Simulation summary

LDA gives Al$_3$InP$_4$ [#38] (under 3 GPa pressure) a cell volume per atom of 20 Å³ per atom. PBEsol predicts that O$_2$SSe$_5$Si$_4$ [#5] has a cell volume per atom of 23 Å³ per atom. PET-OMAD-S (machine-learned potential) gives Hf2RuCu [Fm-3m] (-1.6% uniaxial strain along [110]) a cell volume per atom of 17 Å³ per atom. LDA predicts that Cd$_2$Mg$_4$Se$_5$Te [#1] has a cell volume per atom of 27 Å³ per atom. r²SCAN predicts that GeHgIn$_2$Sr [#107] (-1.6% (110) biaxial strain) has a cell volume per atom of 26 Å³ per atom. PBEsol gives CGeSi$_2$ [#115] a cell volume per atom of 15 Å³ per atom. GFN1-xTB (tight binding) predicts that SiGe [Pmma] has a cell volume per atom of 23 Å³ per atom. MACE-MPA-0 (machine-learned potential) gives Hf2CrIn [Cmmm] a cell volume per atom of 19 Å³ per atom. r2SCAN+rVV10 predicts that Mo$_6$OSn$_2$ [#225] has a cell volume per atom of 15 Å³ per atom. When LiNbO3 (R3c) is measured, the volume is 10.55 Å³/atom (diffraction). PBEsol gives lithium niobate [#2] a cell volume per atom of 12 Å³ per atom. vdW-DF3-opt2 predicts that BrCd$_2$ClF$_4$Rb$_2$ [#107] has a cell volume per atom of 24 Å³ per atom. HSE06+D3 predicts that MgSnO3 [P21/m] has a cell volume per atom of 14 Å³ per atom. r2SCAN+SOC predicts that BiBr$_4$CdCl$_2$In [#5] has a cell volume per atom of 35 Å³ per atom. PBEsol gives Al$_3$AsInSb$_3$ [#160] a cell volume per atom of 29 Å³ per atom. r2SCAN+SOC predicts that AlAuCaSr [#38] has a cell volume per atom of 29 Å³ per atom. HSE06 predicts that Ge$_2$Ru [#58] has a cell volume per atom of 16 Å³ per atom. OFR2 predicts that KO$_6$SrZr$_2$ [#123] has a cell volume per atom of 14 Å³ per atom. In the lab, Zr2CS (P63/mmc) shows a volume of 15.12 Å³/atom (diffraction). OFR2 predicts that zirconium carbosulfide [#160] has a cell volume per atom of 15 Å³ per atom. PBEsol gives Cd$_2$S$_2$TeZn [#156] a cell volume per atom of 26 Å³ per atom. When unstrained MoS2 (R3m) is measured, the volume is 17.68 Å³/atom (diffraction). rev-vdW-DF2 gives 3R-molybdenum disulfide (uniaxial strain ∥ [0001]: +2%) a cell volume per atom of 18 Å³ per atom. LDA gives D022-GaMn$_3$ [#139] a cell volume per atom of 11 Å³ per atom. r2SCAN+D3(BJ) predicts that AsBiCa$_2$Cu$_2$ [#187] has a cell volume per atom of 22 Å³ per atom. MS-PBEl predicts that In$_3$Zr [#139] (+1.2% (001) biaxial strain) has a cell volume per atom of 23 Å³ per atom. When unstrained AgK2Sb (C2221) is measured, the volume is 33.97 Å³/atom (diffraction). B3PW91 gives AgK$_2$Sb [#63] (uniaxial strain ∥ [100]: -0.75%) a cell volume per atom of 35 Å³ per atom.